When monoclinic Sr2GeS3 (space group C2/c) is calculated with r2SCAN, the electron effective mass m* is 0.71 m₀.
When rhombohedral Ta2SrBa2O8 (space group R-3m) is calculated with HSE06, the calculated bandgap is 5.91 eV.
We ran PBEsol on Au2GaPb2 (space group Cmc21) and found that its mean atomic volume is 24.9 Å^3/atom.
When cubic Pt7Hf (space group Fm-3m) is calculated with HSE06, the mean density of states in a window of roughly ±0.2 eV centred on EF is 0.808 states/eV per atom.
When Nb5CN4 (space group R-3m) (at 20 GPa) is calculated with HSE06, the calculated bandgap is 0.00 eV.
When V8Ag (space group I4/mmm) is calculated with PBEsol, the mean atomic volume is 13.4 Å^3/atom.
When orthorhombic Bi2AlIn (space group Amm2) is calculated with r2SCAN0 (remark: doubtful: it includes the strain energy of another functional's geometry), the energy relative to the ordered I-42d structure is 8.684 meV atom⁻¹.
We ran HSE06 on orthorhombic AlIn3ScN5 (space group Imm2) and found that its unit cell dimension a is 3.429 angstrom, its lattice parameter b is 3.430 angstrom, its c is 23.99 angstrom, its D_calc is 5.724 g cm⁻³, its mean NN distance is 2.074 angstrom and its shortest N–neighbor distance in the first coordination shell is 1.947 angstrom.
We ran DD-r2SCANH on rhombohedral Ti2ScNaO6 (space group R3) (same cell size and shape as NaScPb2O6) and found that its calculated direct gap Eg,dir is 5.680 eV.
We ran LDA on CoPd5 (space group P-6m2) and found that its mean density of states in a window of roughly ±0.2 eV centred on EF is 1.502 states/eV per atom, its spin polarization near EF is -31.55 %, its largest single-site spin moment (m_max) is 1.998 μB and its orbital magnetic moment of the most magnetic element is 0.130 μB.
When monoclinic CoPbCsH6 (space group Cm) is calculated with PBEsol (remark: doubtful), the hole conductivity effective mass (directional harmonic mean) is 2.705 m₀.
Experimentally, AlCu2Ti (Fm-3m) has a volume of 13.66 Å³/atom (diffraction). We ran r2SCAN on cubic AlCu2Ti (space group Fm-3m) and found that its mean atomic volume is 13.4 Å^3/atom.
We ran PBEsol on rhombohedral ZnAlInO4 (space group R3m) and found that its formation enthalpy is -2.13 eV per atom.
When orthorhombic Nb3W2Ta3 (space group Imm2) is calculated with PET-OMat-S (machine-learned potential), the mean atomic volume is 17.7 Å^3/atom.
When orthorhombic La4CaSrO8 (space group Amm2) is calculated with HSE06, the calculated direct gap Eg,dir is 4.097 eV.
When orthorhombic Al4CuPtEu2 (space group Amm2) is calculated with SevenNet-l3i5 (machine-learned potential), the mean atomic volume is 20.7 Å^3/atom.